First-principles data

Q: What does HSE06 give for Hg substituting for Zn in Ba2ZnBi2 (C2/c) (1 in 6)?
A: The calculated width of the largest electronic gap close to E_F is 0.447 eV and the calculated HOMO-LUMO energy gap ΔE_HL is 0.447 eV.

Task: estimate the r2SCAN+D3(BJ)-ATM result for the neutral point defect V_P (site 3 of 3) in Al₂Ga₂P₃As (Pm, #6) (32 atoms per supercell).
Answer: calculated width of the largest electronic gap close to E_F 0.608 eV and calculated HOMO-LUMO energy gap ΔE_HL 0.000 eV

Q: What does M05 give for As substituting for S (site 2 of 2) in Sr5S4Se (C2/m) (1 in 12) (remark: doubtful)?
A: The calculated width of the largest electronic gap close to E_F is 2.034 eV.

Task: estimate the r2SCAN result for In6GaP7 (P1).
Answer: calculated width of the largest electronic gap close to E_F 1.161 eV and calculated HOMO-LUMO energy gap ΔE_HL 1.161 eV

Task: estimate the HSE06 result for Cr substituting for Ni in wolframite-type NiMoO4 (P2/c) (1 in 4) (remark: not the ground state).
Answer: calculated width of the largest electronic gap close to E_F 2.186 eV, calculated HOMO-LUMO energy gap ΔE_HL 0.000 eV, total magnetization of the cell 8 Bohr magnetons and maximum local spin moment 2.555 Bohr magnetons
Measurements on undoped NiMoO4 (P2/c) find a band gap of 1.7 eV (polycrystal, 295 K, optical reflectance edge).

Task: estimate the PBE0 result for Ag substituting for Si in β-Si3N4 (P63/m) (1 in 18).
Answer: calculated width of the largest electronic gap close to E_F 4.042 eV, calculated HOMO-LUMO energy gap ΔE_HL 1.630 eV, total magnetization of the cell 3 Bohr magnetons and maximum local spin moment 0.693 Bohr magnetons
In experiments on undoped Si3N4 (amorphous), the band gap is 5.0 eV (stoichiometric).

Q: What does PBEsol give for the point defect Ge_Sn in orthorhombic cadmium orthostannate (1/4 substitution)?
A: The calculated width of the largest electronic gap close to E_F is 0.471 eV and the calculated HOMO-LUMO energy gap ΔE_HL is 0.471 eV.

Q: What does AM05 give for wolframite-type magnesium molybdate?
A: The calculated width of the largest electronic gap close to E_F is 2.425 eV and the calculated HOMO-LUMO energy gap ΔE_HL is 2.425 eV.
In the lab, MgMoO4 (C2/m) shows a band gap of 4.97 eV (single crystal, optical absorption edge).

Q: What does HSE06 give for the neutral point defect Seᵢ in Zn₅CdSeTe₅ (Cm, #8) (36 atoms per supercell)?
A: The calculated width of the largest electronic gap close to E_F is 2.193 eV and the calculated HOMO-LUMO energy gap ΔE_HL is 2.193 eV.

Task: estimate the HSE06 result for the neutral point defect V_F in rorisite (CaFCl) (P4/nmm, #129) (+1.2% biaxial strain in the (001) plane, 24-atom supercell).
Answer: calculated width of the largest electronic gap close to E_F 4.634 eV, calculated HOMO-LUMO energy gap ΔE_HL 1.593 eV, total magnetization of the cell 1 Bohr magnetons and maximum local spin moment 0.037 Bohr magnetons

Task: estimate the MN12-L result for B₃Si (C2/m, #12).
Answer: calculated width of the largest electronic gap close to E_F 1.661 eV and calculated HOMO-LUMO energy gap ΔE_HL 1.661 eV
Experimentally, B3Si (Imma) has a band gap of 2.0 eV (diffuse reflectance).

Task: estimate the HSE06 result for N substituting for S in Pb2SnSTe2 (P-3m1) (1 in 4).
Answer: calculated width of the largest electronic gap close to E_F 0.414 eV and calculated HOMO-LUMO energy gap ΔE_HL 0.000 eV